DFT results

According to PET-OMat-S (machine-learned potential), GeLi$_2$O$_6$Te in R3, no. 146 ((0001) in-plane biaxial strain of -1%) has a mean atomic volume of 9.6 Å^3/atom. According to PBEsol, Mg3Ru2 in P4132 has a DOS within ~0.4 eV of E$_F$ of 0.507 states/eV per atom. At the PET-MAD-S 1.6 (machine-learned potential) level, CuLi$_2$N in P3m1, no. 156 shows an enthalpy of formation of -0.25 eV atom⁻¹. According to PBEsol, Ge$_6$Hf$_4$Ni$_7$ in Im$\bar{3}$m, no. 229 has a DOS within ~0.4 eV of E$_F$ of 0.742 states/eV per atom. According to PBE, a sheet of SnSTe (-0.5% biaxial strain in its plane) (remark: doubtful) has a WF of 5.70 eV. Experiment gives HfC (Fm-3m) a = 4.638 Å and a density of 12.7 g/cm³ (cubic). According to LDA, rocksalt hafnium monocarbide in Fm$\bar{3}$m, no. 225 has a lattice constant a of 4.578 Å, a mass density of 13.19 g/cc and a nearest-neighbor distance averaged over all atoms of 2.289 Å. At the r2SCAN level, Al$_2$BInSb$_4$ in Pm, no. 6 (remark: doubtful: it includes the strain energy of another functional's geometry) shows an enthalpy of formation of 0.03 eV atom⁻¹. According to PBEsol, lithium manganese(III) oxide in R3m, no. 160 (remark: not the ground state) has a theoretical E$_g$ of 0.00 eV. At the PET-OMAD-S+D3(BJ) (machine-learned potential) level, tetragonal zinc phosphide ((100) in-plane biaxial strain of -1%) shows a strain energy per atom of 1.647 meV/atom and a ⟨σ$_∥$⟩ (tension positive) of -1.548 GPa. At the PBEsol level, SnSi2O6 in C2 shows a shortest bond length from Si to its first coordination sphere of 1.624 Å and a largest Si–ligand distance in the first coordination shell of 1.638 Å. At the WC level, AsCuF$_3$Li$_4$ in P6/mmm, no. 191 (under 1.5 GPa) shows a theoretical E$_g$ of 0.00 eV. At the LDA level, ClKO$_3$ in Pnma, no. 62 (remark: doubtful) shows a hole conductivity effective mass (directional harmonic mean) of 7.485 m_0.